Calculated properties

We ran r²SCAN+rVV10 on Sr$_2$CrCl$_6$ (space group #2) and found that its mean atomic volume is 25 Å³ per atom. When K2NiF4-type Sr$_2$ZrO$_4$ is calculated with PBE, the mean atomic volume is 16 Å³ per atom. When CaO4H4(O2) (space group P-1) is calculated with r2SCAN, the mean atomic volume is 9 Å³ per atom. We ran r²SCAN+rVV10 on Y$_2$BrCl$_5$ (space group #11) and found that its mean atomic volume is 24 Å³ per atom. As measured, Ge (Fd-3m) has a volume of 22.64 Å³/atom (298 K, diffraction). We ran r2SCAN on germanium (Ge) (space group #187) and found that its mean atomic volume is 23 Å³ per atom. When Hf$_2$Rh (space group #140) is calculated with r2SCAN, the mean atomic volume is 19 Å³ per atom. When KBa$_3$GeCl$_3$ (space group #221) is calculated with HSEsol, the mean atomic volume is 34 Å³ per atom. We ran r2SCAN on RbSbO3 (space group P3) and found that its mean atomic volume is 17 Å³ per atom.